Simulation summary

When F3 In1 K1 [R-3, #148] is calculated with GGA-PBEsol, the average volume per atom is 18.4 Å^3/atom.
Measurements on Eu (Im-3m) find a bulk modulus of 10.9 GPa (give or take 0.6, at room temperature, by x-ray diffraction under pressure, on a polycrystal). When Eu [P63/mmc] is calculated with GGA-PBEsol, the B0 is 16 GPa.
We ran GGA-PBEsol on As2 Cs1 O5 Rb1 [P1, #1] (remark: doubtful) and found that its harmonic mean of the directional hole effective masses is 3.708 m_e.
We ran DSH on C18H12Br4 [P-1, #2] (under an applied pressure of 4 GPa) (remark: doubtful: the k-mesh, or the interpolation on it, may be too coarse) and found that its computed energy gap is 2.12 eV.
We ran GGA-PBEsol on F6 Ga1 Tl1 [R-3, #148] (+3% (0001) biaxial strain, out-of-plane dimension fixed) and found that its computed energy gap is 2.76 eV.
We ran vdW-DF2 on CuSbN2 [I-42d] and found that its frequency of the lowest Γ-point optical mode (negative values denote imaginary frequencies) is 75.06 cm⁻¹.
When rhombohedral indium oxide (-1.5% axial strain in the [1-100] direction) is calculated with GGA-PBEsol, the elastic strain energy is 1.739 meV/atom and the σ (uniaxial, tension positive) is -2.777 GPa.
We ran PBEsol+SOC on Co1 Ru5 Sn6 [C2/m, #12] and found that its DOS within ~0.4 eV of EF is 1.082 states/eV per atom, its maximum atom-resolved spin moment is 1.090 μB and its maximum absolute local orbital moment is 0.115 μB.
When Cd2 K2 S1 Se1 Te1 [Cm, #8] (-0.75% biaxial strain parallel to (001)) is calculated with r²SCAN (remark: doubtful), the harmonic mean of the directional hole effective masses is 0.561 m_e.
We ran PBEsol+DMFT on Ni1 Pt6 Ru1 [P4/mmm, #123] (in the unit cell of RuIr6Ni) and found that its maximum dynamically screened moment of a d shell in the paramagnetic state is 0.407 μB, its max. d-shell μ_inst is 1.628 μB and its QP mass enhancement is 1.313.
We ran GGA-PBEsol on Ag2 Cu1 P1 S4 [I-42m, #121] and found that its electron effective mass is 0.19 m_e.
When Cu1 Ta1 [R-3m, #166] is calculated with r²SCAN, the E_form is 0.31 eV atom⁻¹.
We ran GGA-PBEsol on Hf3 Rh1 [Cmcm, #63] and found that its average volume per atom is 19.3 Å^3/atom.
We ran PBEsol+D3(BJ) on Bi2O2Se (bismuth oxyselenide) [I4/mmm, #139] and found that its computed direct gap Eg,dir is 1.342 eV.
When LaCoZn3 [Pm-3m] (at 5 GPa) is calculated with PBEsol+DMFT, the maximum dynamically screened moment of a d shell in the paramagnetic state is 0.247 μB, the max. d-shell μ_inst is 1.307 μB and the QP mass enhancement is 1.250.
When Fe4 Ni3 Pt2 [Imm2, #44] is calculated with EAM (force field), the VRH shear modulus G is 50.16 GPa, the Young's modulus E in the Hill approximation is 137.4 GPa, the Hill-averaged Poisson ratio is 0.369, the longitudinal wave velocity of the polycrystalline aggregate is 4.386 km s⁻¹, the vt (polycrystal) is 1.998 km s⁻¹ and the θD from elastic constants is 296.3 K.
When Cu3 In8 Ir1 [Pm-3m, #221] is calculated with GGA-PBEsol, the average volume per atom is 20.6 Å^3/atom.
We ran GGA-PBEsol on Ni3Sb [Pm-3m] and found that its B0 is 191 GPa.
We ran MS-B86bl on Ca3 Ge4 Mg2 [C2/m, #12] and found that its computed energy gap is 0.00 eV.
We ran optB86b-vdW on Fe1 O6 Sc2 V1 [R3, #146] (-2.4% biaxial strain parallel to (0001)) and found that its total magnetic moment per atom is 0.52 μ_B/atom.
We ran GGA-PBEsol on Rb2SnH5F [I4mm] and found that its strong optical absorption onset E_onset at 10 μm⁻¹ is 4.352 eV, its reflectance (589 nm) is 9.638 %, its index of refraction n for 589 nm light is 1.900, its extinction coefficient at 589 nm is 0.000, its index of refraction n for 193 nm light is 1.903 and its extinction coefficient at 193 nm is 1.317.
When W2Ru2Cu3Ni [Cmmm] is calculated with r²SCAN, the DOS within ~0.4 eV of EF is 0.703 states/eV per atom and the relative energy vs. Fmmm ordering is -3.384 meV/atom.
When Ge2BiSe3 [C2/m] is calculated with r²SCAN+rVV10, the mean distance between the selenium site and the 2 closest atoms is 2.523 Å.
We ran PET-OMAD-S (machine-learned potential) on AlTa4W5 [P4/mmm] and found that its B0 is 229 GPa.